FeAu2In (space group No. 47), under uniaxial strain of -1.5% in the [100] direction / HSE (remark: doubtful) / theoretical band gap: 0.0 eV
BaLa2O4 (space group Cmcm) / GW (G0W0 from r²SCAN) / theoretical band gap: 3.9 eV
Sc9Al3N2 (space group No. 164), at 16 GPa / HSE / theoretical band gap: 0.0 eV
VSnS2Se2 (space group No. 164), cell parameters taken from NbSnS2Se2 / rev-vdW-DF2 / theoretical band gap: 0.0 eV
MnS2 (space group No. 164) / r²SCAN-L / theoretical band gap: 0.0 eV [observed: MnS2 (Pa-3): band gap 2.0 eV (approximate value quoted from Zhou et al.)]
higher manganese silicide Mn4Si7 / TM (remark: doubtful: the cell isn't fully relaxed) / theoretical band gap: 0.9 eV [observed: band gap 0.6 eV (from intrinsic conduction above 500 C, compositions MnSi1.73 to MnSi1.75)]
CuCaAlSe3 (space group No. 8) / HSE / theoretical band gap: 1.8 eV
Cd4Se3Te (space group No. 160) / HSE / theoretical band gap: 0.9 eV
In8AlGaAs10 (space group No. 8), under uniaxial strain of +2% in the [010] direction / DFT-LDA / theoretical band gap: 0.0 eV
InAl2GaSb3As (space group Pm), +2% biaxial strain in the (001) plane, other dimensions held / HSE / theoretical band gap: 0.2 eV
GeSi10C5 (space group No. 156), at 16 GPa / GFN1-xTB (tight binding) / theoretical band gap: 0.0 eV
MgZn5S4Se2 (space group No. 156), at 4 GPa / HSE / theoretical band gap: 2.9 eV
MgPbHg6Se8 (space group No. 6) / DFT-LDA (remark: doubtful: the gap is so narrow that the bands may be crossed or inverted) / theoretical band gap: 0.1 eV
BiSbSe3 (space group No. 12) / SG4 / theoretical band gap: 0.0 eV
TiFe4Zn (space group F-43m), +0.8% biaxial strain in the (110) plane / GGA-PBEsol (remark: doubtful) / theoretical band gap: 0.0 eV
PbFCl, sheet / HSE03 / theoretical band gap: 4.3 eV
Zr2TiS2Se4 (space group No. 156), biaxially strained by +1% in the (0001) plane / r²SCAN+D3(BJ) / theoretical band gap: 0.3 eV
HfFe4Zr (space group F-43m), +2% uniaxial strain along [001], other dimensions held / HSE / theoretical band gap: 0.0 eV
wurtzite BeO (space group P63mc), -3.6% uniaxial strain along [1-100], other dimensions held / HSE12s / theoretical band gap: 10.3 eV [observed: unstrained BeO (P63mc): band gap 10.59 eV (ground-state structure, not zinc-blende)]
tetragonal CaTiO3 (space group I4/mcm), +2.4% uniaxial strain along [100] / evGW@r²SCAN / theoretical band gap: 4.8 eV [observed: unstrained CaTiO3 (perovskite, Pnma): band gap 3.5 eV (approximate)]
NbPt2SSe5 (space group No. 156) / r²SCAN / theoretical band gap: 0.0 eV
GaSc2B2P4N (space group No. 44) / HSE / theoretical band gap: 0.0 eV
NbS (space group No. 187), under uniaxial strain of -0.75% in the [1-100] direction / r²SCAN+D3(BJ) / theoretical band gap: 0.0 eV
rock salt CeN, biaxially strained by +0.5% in the (111) plane / PBEsol+D3(BJ)+SOC / theoretical band gap: 0.0 eV [observed: unstrained CeN (Fm-3m): band gap 0 eV (a metal, no gap)]
In2Ga3As2Sb3 (space group R3m), -0.8% biaxial strain in the (0001) plane / r²SCAN / theoretical band gap: 0.0 eV
InGa2Al2P5 (space group C2221) / M06-HF / theoretical band gap: 6.0 eV
Nd2CuO4 (space group No. 139), at 1.5 GPa / GGA-PBEsol / theoretical band gap: 0.0 eV
Cd4Zn4Se7Te (space group No. 156), under +6.75% shear between [11-20] and [0001] / HSE / theoretical band gap: 0.7 eV
WMo3S6Se2 (space group No. 44), under +3.6% shear between [001] and [100] / r²SCAN+D3(BJ) / theoretical band gap: 0.8 eV
PbGe2SSe2 (space group No. 44), at 2 GPa / AK13 / theoretical band gap: 0.9 eV
CdSnBi2 (space group No. 225) / r²SCAN / theoretical band gap: 0.0 eV
Au3Ga (space group Immm) / optB86b-vdW / theoretical band gap: 0.0 eV